Calculated properties

Q: What does PET-MAD-S 1.6+D3(BJ) (machine-learned potential) give for hexagonal barium iodide (P-62m, hexagonal)?
A: The mean atomic volume is 41 Å³/atom.
Measurements on BaI2 (Pnma) find a volume of 42.18 Å³/atom (diffraction).

Task: estimate the WC result for cubic aluminum antimonide (F-43m, cubic).
Answer: mean atomic volume 29 Å³/atom
In experiments on it, the volume is 28.86 Å³/atom (diffraction).